DFT results

According to r2SCAN+U, NpTaO4 (P2/c) has a maximum sphere-projected spin moment of 3.42 μ_B.

At the r²SCAN level, Co1 La1 P1 (P6$_3$/mmc) shows a maximum sphere-projected spin moment of 1.02 μ_B.

At the r2SCAN+rVV10 level, Co(C$_2$H$_8$N$_2$)(C$_2$O$_4$) (P$\bar{1}$) shows a maximum sphere-projected spin moment of 2.58 μ_B.

At the r2SCAN+U level, Cu2 O7 P1 V1 (Cm) shows a maximum sphere-projected spin moment of 0.73 μ_B and a min E(other magnetic orders) − min E(altermagnetic orders) of -4.2 meV per magnetic atom.

According to r²SCAN, Cu2 Gd1 O4 (I4$_1$/a) has a maximum sphere-projected spin moment of 6.89 μ_B, a splitting between spin-up and spin-down bands averaged over the top 1 eV of filled states of 0.030 eV and an average spin splitting in the lowest 1 eV of unoccupied states of 0.066 eV.

According to r2SCAN+rVV10, C$_4$H$_2$CoN$_2$O$_5$S (P2$_1$) has a maximum sphere-projected spin moment of 2.57 μ_B, a splitting between spin-up and spin-down bands averaged over the top 1 eV of filled states of 0.009 eV, an average spin splitting in the lowest 1 eV of unoccupied states of 0.008 eV and a min E(other magnetic orders) − min E(altermagnetic orders) of 0.1 meV per magnetic atom.

Measurements on LiCoPO4 (olivine, Pnma) find an ordered moment of 3.35 μB (for Co). At the r2SCAN+U level, LiCoPO$_4$ (lithium cobalt(II) phosphate) (C2/c) shows a maximum sphere-projected spin moment of 2.62 μ_B and a min E(other magnetic orders) − min E(altermagnetic orders) of -1.8 meV per magnetic atom.

According to r2SCAN+rVV10, Br3 Gd1 Y1 (C2/m) has a maximum sphere-projected spin moment of 7.11 μ_B.